In3Cd5Rb2O10 (Pm, monoclinic); DFT-r2SCAN; magnetic moment: 0.0 μB per atom
Be2CsGeAs3 (Ama2, orthorhombic); DFT-HSE06; calculated least direct gap: 0.60 eV
CuBe2F6 (C2/m); DFT-r2SCAN (remark: the magnetic order is undecided); magnetic moment: 0.1 μB per atom
AcSrAsTe (R3m, rhombohedral); DFT-r2SCAN; calculated least direct gap: 1.61 eV
Mg2NBr (P4/nmm); DFT-r2SCAN; volume: 18 Å³ per atom
AgCsF4 (C2/m, monoclinic); AFQMC on cohesion (against r2SCAN); correction by AFQMC to the cohesive energy: -0.17 eV per atom
Eu2CaF6 (P-62m, hexagonal); DFT-r2SCAN; magnetic moment: 1.6 μB per atom
tetragonal PdF2; a study of an altermagnet's splitting in HSE06 (with r2SCAN's k-mesh correction) (remark: from a coarse k-mesh); mean altermagnetic splitting in HSE06: 0.075 eV
InZnI4Br (R3, rhombohedral); r2SCAN+U+rVV10; formation energy: -0.6 eV per atom
Lu2Ag (I4/mmm); DFT-r2SCAN; volume: 25 Å³ per atom
MgB2C2 (P-3m1, trigonal); r2SCANh; formation energy: -0.1 eV per atom
BiOF (Cccm); DFT-HSE06; energy above competing phases: 149 meV/atom
GdCa2F7 (Immm, orthorhombic); DFT-r2SCAN; volume: 13 Å³ per atom
MnSe (P-43n, cubic); DFT-r2SCAN; formation energy: -0.7 eV per atom; vs observed: MnSe (Fm-3m): formation enthalpy = -156 kJ/mol (give or take 0.054, at 298 K, by Knudsen effusion)
Ta2PbO6 (P-31m, trigonal); DFT-r2SCAN; formation energy: -2.7 eV per atom
Mo2ZrO8 (P213, cubic); r2SCAN+U; calculated least direct gap: 3.94 eV
SnKAs (P63mc, hexagonal); DFT-HSE06; calculated least direct gap: 0.83 eV
NaLu2NbO6 (Pc); DFT-HSE06; volume: 12 Å³ per atom
Hf2NiTe2 (P63/mmc, hexagonal); r2SCAN+rVV10; volume: 25 Å³ per atom
MnNaO2 (I41/amd, tetragonal); r2SCAN+U; formation energy: -1.9 eV per atom
Hg3Rb2Te4 (Ibam, orthorhombic); DFT-HSE06; calculated band gap: 1.9 eV
LiKSi2O5 (P21, monoclinic); r2SCAN+rVV10; shear modulus: 37 GPa; Young's modulus: 88 GPa
alpha-NbO5P; r2SCAN+U; formation energy: -2.8 eV per atom
rock-salt AgCl (Fm-3m, cubic); DFT-HSE06; calculated band gap: 2.4 eV; vs observed: band gap = 3.2 eV (rock-salt, 300 K, indirect)